With r2SCAN, we obtain for SnSiO4 (space group I-4) a volume per atom of 17.8 Å³/atom. As measured, CoNi3 (alloy, Fm-3m) has an ordered moment of 1.9 μB (for Co, neutron diffuse scattering). As measured, CoNi3 (Fm-3m) has a saturation moment per atom of 0.9 μB (extrapolated to 0 K and infinite field, magnetic induction). With r2SCAN, we obtain for CoNi3 (space group R-3m) a highest magnetic moment on any atom of 1.97 Bohr magnetons, a magnetisation μ$_{0M}$ of 1.10 T, an absolute spin polarisation at the Fermi level of 73 % and a ferromagnetic stabilization energy relative to the lowest competing magnetic order of 24 meV per magnetic atom. Calculations on a (111)-oriented Fe$_{5}$AlSi$_{4}$ surface (space group P4/mmm, tetragonal) (nonmagnetic calculation) with r2SCAN yield a surface energy σ of 2.53 J m⁻². Calculations on Fe5Pt3 (space group Cmmm) with r2SCAN yield a net magnetic moment μ of 2.06 Bohr magnetons per atom. With r2SCAN, we obtain for BiNb$_{2}$O$_{6}$F (space group Imma, orthorhombic) a net magnetic moment μ of 0.00 Bohr magnetons per atom. Calculations on ZnSn(BO$_{3}$)$_{2}$ (space group R-3, rhombohedral) with AFQMC on cohesion (with the RPA's size correction) yield an auxiliary-field QMC cohesive energy E$_{coh}$ of 5.59 eV atom⁻¹ and a ratio of the correlation contribution to the total cohesive energy of 32.5 %. Calculations on CsSc$_{5}$Se$_{8}$ (space group C2/m, monoclinic) with r2SCAN yield a formation energy per atom of -1.97 eV atom⁻¹. With evGW0, we obtain for methane (space group I-43m, cubic) a calculated bandgap energy of 13.01 eV. Calculations on FeB-type hafnium monosilicide (space group Pnma, orthorhombic) with PBEsol yield a shear modulus G of 102 GPa and a modulus of elasticity of 253 GPa. Calculations on Rb$_{2}$SrBe$_{2}$H$_{8}$ (space group R-3m, rhombohedral) with the RPA on a reaction (on r2SCAN's orbitals, with some energies from r2SCAN) (remark: from its rivals) yield a mean ΔE$_{RPA}$ for complete H$_{2}$ loss of 1.41 eV per molecule. With r2SCAN, we obtain for NdFe6Ga6 (space group Immm) a volume per atom of 14.6 Å³/atom. Calculations on Ca2SbH (space group P4/nmm) with r2SCAN yield a bulk modulus B of 45 GPa. With r2SCAN, we obtain for Fe$_{2}$MnGa (space group Immm, orthorhombic) a D$_{calc}$ of 7.67 g/cm3, an energy above the lowest-energy combination of other phases of 77 meV atom⁻¹, an E$_{coh}$ per atom of 3.91 eV atom⁻¹ and a total DOS at the Fermi energy of 0.60 per eV per atom. Calculations on ScSe5 (space group P21/c) with r2SCAN yield a D$_{calc}$ of 4.50 g/cm3, an energy above the lowest-energy combination of other phases of 123 meV atom⁻¹ and an E$_{coh}$ per atom of 3.48 eV atom⁻¹. With r2SCAN, we obtain for Sc$_{5}$Bi$_{4}$Se (space group I4/mmm, tetragonal) a shear modulus G of 38 GPa and a modulus of elasticity of 97 GPa. With HSE06, we obtain for Ca$_{2}$BiMnO$_{6}$ (space group P-1, triclinic) a calculated bandgap energy of 1.94 eV.